With SOGGA11, we obtain for SrBeSbH (space group P3m1) (-1.5% uniaxial strain along [0001]) a volume per atom of 20 Å³ per atom. Calculations on V3Fe (space group Pm-3n) (-1.5% biaxial strain in the (001) plane) with PET-OMat-S (machine-learned potential) yield a volume per atom of 12 Å³ per atom. Calculations on HfFeIrIn (space group F-43m) with HSE06 hybrid DFT yield a volume per atom of 16 Å³ per atom. With rVV10, we obtain for Li2Ga2S3Se (space group C2) a volume per atom of 21 Å³ per atom. Calculations on TiRh2 (space group Cmmm) (+0.5% biaxial strain in the (001) plane) with BEEF-vdW yield a volume per atom of 15 Å³ per atom. With HSE06 hybrid DFT, we obtain for AuAg4In (space group P3m1) a volume per atom of 19 Å³ per atom. Calculations on BaSrAu2Ga2Sn4 (space group Amm2) with r2SCAN+rVV10 yield a volume per atom of 25 Å³ per atom. Calculations on WSCl4 (space group P-1) with HSE06+D3(BJ) yield a volume per atom of 25 Å³ per atom. Experimentally, it has a volume of 26.27 Å³/atom (diffraction).